Calculated properties

With HSE06@PBE, we obtain for CaSrHf2O6 (P4/mmm) (at 5 GPa) a calculated min. direct gap of 5.924 eV.

With HSE06@PBE, we obtain for Ga2S2Te (I41md) (+3.6% biaxial strain in the (001) plane) a calculated min. direct gap of 3.000 eV.

Calculations on rhombohedral Li$_2$ZrWO$_6$ (R3) (-3% biaxial strain in the (0001) plane) with HSE06@PBE yield a calculated min. direct gap of 5.025 eV.

With HSE, we obtain for Sn2GeSiO8 (Cmmm) (+1.5% biaxial strain in the (001) plane) a calculated min. direct gap of 2.671 eV.

With LDA, we obtain for trigonal LaLuSc$_2$O$_6$ (P-3m1) a calculated min. direct gap of 3.000 eV.

Calculations on trigonal CdZnSSe (P3m1) with GW (G0W0 from PBE) yield a calculated min. direct gap of 1.564 eV. In experiments on Cd0.5Zn0.5S0.5Se0.5 (wurtzite, P63mc), the band gap is 2.45 eV (film, 300 K, optical transmission).

Calculations on monoclinic LuScTa$_2$O$_8$ (P2) (-2.25% biaxial strain in the (001) plane) with r²SCANh yield a calculated min. direct gap of 5.640 eV.

Calculations on In2Ag4Cl5Br (P3m1) (+2% biaxial strain in the (10-10) plane) with HSE06@PBE yield a calculated min. direct gap of 2.796 eV.

With HSE, we obtain for rhombohedral CaAl$_2$HfO$_6$ (R32) a calculated min. direct gap of 5.536 eV.

Calculations on Ga2InN3 (P-3m1) with HSE yield a calculated min. direct gap of 2.229 eV.

With HSE06@PBE, we obtain for WMo3S8 (Pmm2) (-1% biaxial strain in the (010) plane) a calculated min. direct gap of 1.842 eV.

Calculations on rhombohedral KLuS$_2$ (R-3m) (at 1 GPa) with GGA-PBEsol yield a calculated min. direct gap of 2.862 eV.